First-principles data

KSrSc4Au6Ge6 (P3) by r2SCAN meta-GGA => density 8.63 g/cm^3, cohesion energy 4.10 eV per atom, DOS at EF 0.376 per eV per atom
orthorhombic Sr5NiPd3Zn(010) (Cmc2_1), without spin polarization by r2SCAN meta-GGA => work function 2.25 eV
tetragonal Li3Mg13Al13As4Se8S20 (P-42m) by r2SCAN meta-GGA => heat of formation -1.33 eV per atom
monoclinic LaBO3 (C2/c) by HSE06 hybrid DFT => calculated minimum direct energy gap 6.67 eV
KY2ThSb2Te2 (R-3m) by r²SCAN+rVV10 => bulk modulus K 46 GPa
monoclinic N3SO2F (Cc) by r²SCAN+rVV10 => mean atomic volume 13.6 Å3/atom
triclinic CuZn3InS5 (P1) by HSE06 hybrid DFT => calculated band gap 2.18 eV
marshite (CuI) by HSE06+D3 => mean atomic volume 26.5 Å3/atom [measured: volume = 27.74 Å³/atom (diffraction)]
Ru2ZrPb (Fm-3m) by r2SCAN meta-GGA => mean atomic volume 17.3 Å3/atom
monoclinic CoRuTe4 (P2_1/c) by r2SCAN meta-GGA => density 8.40 g/cm^3, ΔE vs. competing phases 37 meV/atom, cohesion energy 3.60 eV per atom, DOS at EF 0.32 per eV per atom
orthorhombic BaCl2 by r²SCAN+rVV10 => shear modulus G 15 GPa, Young's modulus (Y) 39 GPa
orthorhombic KSiON(001) (P2_12_12_1) by r2SCAN meta-GGA => surface energy σ 1.09 J/m2
rhombohedral WBSe3 (R3m) by rev-vdW-DF2 => density 7.61 g/cm^3, ΔE vs. competing phases 13 meV/atom
rhombohedral GaTi32O16 (R3m) by r2SCAN meta-GGA => mean atomic volume 12.3 Å3/atom
Zr2AlN MAX phase, compare: mixture by DFT (PBEsol) => Eg (PBEsol) 0.00 eV
cubic MnIn2O4 (Fd-3m) by r²SCAN+U => density 6.25 g/cm^3, ΔE vs. competing phases -6 meV/atom